- ordered BaHf$_{0.5}$Zr$_{0.5}$O$_3$ (space group P4/mmm, tetragonal): PBEsol mean electron effective mass 0.48 m_e
- CuInO$_2$ (copper indium oxide) (space group P3m1, trigonal), at the lattice parameters of CuGaO$_2$: PBEsol mean distance to the nearest neighbour 1.959 Å, mean distance from the In site to its 4 nearest neighbours 2.079 Å
- ordered In$_{0.5}$Ga$_{0.5}$As$_{0.5}$Sb$_{0.5}$ (space group Pmm2, orthorhombic): PBEsol volume 28.4 Å³/atom
- LiFeRhO$_4$ (space group Imma, orthorhombic): PBE+U volume 11.0 Å³/atom
- HfTa2O6 (space group I4/mmm): PBEsol formation energy -2.81 eV/atom
- Ti$_4$TaC$_5$ (space group I4/mmm, tetragonal), at the lattice parameters of Zr$_4$TaC$_5$: PBEsol calculated band gap 0.00 eV
- ordered Si$_{0.625}$Ge$_{0.375}$ (space group P-43m, cubic), under biaxial strain of -3% in the (110) plane: PET-OMat-S (machine-learned potential) volume 20.6 Å³/atom
- ordered In$_{0.5}$Al$_{0.5}$Sb (space group P-4m2, tetragonal): PBEsol calculated smallest direct gap 0.733 eV
- Cd$_3$STe$_2$ (space group Cm, monoclinic), under biaxial strain of -1.2% in the (001) plane: r²SCAN lattice constant a 19.20 Å, lattice constant b 4.429 Å, lattice constant c 9.085 Å, density 5.518 g/cm³, mean distance to the nearest neighbour 2.660 Å, shortest distance from S to its first shell of neighbours 2.548 Å
- ordered Hf$_{0.5}$Zr$_{0.25}$Ti$_{0.25}$S$_2$ (space group I-4, tetragonal): r²SCAN hole mass (harmonic mean over directions) 0.556 m_e
- ordered In$_{0.8}$Ga$_{0.2}$P$_{0.2}$As$_{0.8}$ (space group I-4m2, tetragonal): HSE03 calculated band gap 0.56 eV
- ordered Sn$_{0.75}$Ge$_{0.25}$O$_2$ (space group I-42m, tetragonal), under biaxial strain of +1.2% in the (001) plane: PBEsol lattice constant a 5.012 Å, lattice constant c 10.52 Å, density 6.998 g/cm³, mean distance to the nearest neighbour 1.952 Å, shortest distance from O to its first shell of neighbours 1.800 Å, longest distance from O to its first shell of neighbours 2.203 Å
- ordered Si$_{0.5}$Ge$_{0.5}$ (space group R-3m, rhombohedral), under biaxial strain of -1.5% in the (11-20) plane: PBE energy relative to the unstrained cell 5.535 meV/atom, mean in-plane stress, positive in tension -2.698 GPa
- S (sulfur) (space group P3$_1$21, trigonal), +2.25% biaxial strain in (0001), no Poisson relaxation: GW (G0W0@PBEsol) calculated band gap 3.24 eV; vs lab value: unstrained S (Fddd): band gap = 2.65 eV (298 K)
- ordered Mg$_{0.625}$Hg$_{0.375}$ (space group P6$_3$/mcm, hexagonal), +1.5% shear, axes [1-100] and [11-20]: revTPSS (remark: doubtful) density of states within about 0.4 eV of the Fermi level 0.312 states/eV per atom
- Hf$_6$S$_{10}$TeSe, atomically thin sheet, biaxial in-plane strain ε = +2%: PW91 ionization energy 6.09 eV
- SnGeSe4, sheet, +2.4% biaxial strain in its plane: SCAN (remark: doubtful) mean electron effective mass 0.33 m_e
- ZrGa$_3$ (space group Pm-3m, cubic): PET-OMAD-S (machine-learned potential) volume 16.7 Å³/atom; vs lab value: ZrGa3 (I4/mmm): volume = 17.21 Å³/atom (diffraction)
- Sc$_2$Ni$_2$Sn (space group P4/mbm, tetragonal), +1.5% uniaxial strain parallel to [001]: LDA calculated band gap 0.00 eV
- alpha-boron, +0.75% uniaxial strain parallel to [1-100]: CHGNet 0.3.0 (machine-learned potential) energy relative to the unstrained cell 0.048 meV/atom, uniaxial stress, positive in tension 0.235 GPa
- FeCu (space group R-3m, rhombohedral): PBEsol density 8.751 g/cm³, mean distance to the nearest neighbour 2.488 Å, lattice constant a 2.488 Å, lattice constant c 12.68 Å, mean distance from the Fe site to its 12 nearest neighbours 2.522 Å
- CdSnAl$_4$O$_8$ (space group F-43m, cubic): SevenNet-l3i5 (machine-learned potential) volume 11.3 Å³/atom
- BiTiO$_3$ (space group Pm-3m, cubic), at a pressure of 2 GPa: PBEsol lattice constant a 3.905 Å, density 8.499 g/cm³, mean distance to the nearest neighbour 2.114 Å, shortest distance from O to its first shell of neighbours 1.953 Å, longest distance from O to its first shell of neighbours 1.953 Å, change in volume -0.999 %
- Y2MnFePb2 (space group P-4m2): PET-OMat-S (machine-learned potential) elastic constant C44 10.24 GPa
- ordered Mg$_3$P$_{0.5}$As$_{1.5}$ (space group R-3m, rhombohedral): LDA mean electron effective mass 0.29 m_e
- YScInN$_3$ (space group P3m1, trigonal): B3LYP calculated smallest direct gap 3.631 eV
- InBAsSb (space group R3m, rhombohedral): PET-MAD-S 1.6 (machine-learned potential) (remark: doubtful: it relaxed to a cell whose proportions differ from the given one's by over 8%) volume 22.3 Å³/atom
- AlB3P4 (space group P-43m), +3% uniaxial strain along [111]: PW91 hole mass (harmonic mean over directions) 0.310 m_e
- Ti2Ga (space group P63/mmc), -1% uniaxial strain along [11-20]: PBEsol volume 15.6 Å³/atom; vs lab value: unstrained Ti2Ga (P63/mmc): volume = 16.15 Å³/atom (diffraction)
- In3TeSeS (space group No. 8), at 3 gigapascals: PBE+D3(BJ) (remark: doubtful: the gap is so narrow that the bands may be inverted) hole mass (harmonic mean over directions) 0.285 m_e
- Zn$_3$InGaO$_6$ (space group R3m, rhombohedral), -3% uniaxial strain parallel to [0001]: PBE+D3(BJ) mean electron effective mass 0.18 m_e; vs lab value: unstrained Zn3InGaO6 (R-3m): electron mass = 0.2 m_e (Seebeck coefficient against carrier density)
- PbSnSSe (space group Amm2): vdW-DF-C09 formation energy -0.63 eV/atom